Computed values

formula & space group & case & method & volume [Å³ per atom] & measured \\
\hline
SrRuO$_{3}$ & Imma & - & MACE-MPA-0 (machine-learned potential) & 12.6 & SrRuO3 (Pnma): volume 12.08 Å³/atom (diffraction) \\
hcp Al & - & - & r2SCAN & 16.0 & Al (Fm-3m): volume 16.41 Å³/atom (diffraction) \\
MoRh$_{6}$Sn & P4/mmm & +2% biaxial strain in the (001) plane & PBEsol & 14.7 & - \\
Sc2Bi2TeSe & P4mm & -1% biaxial strain in the (100) plane & PET-OMAD-S (machine-learned potential) & 25.1 & - \\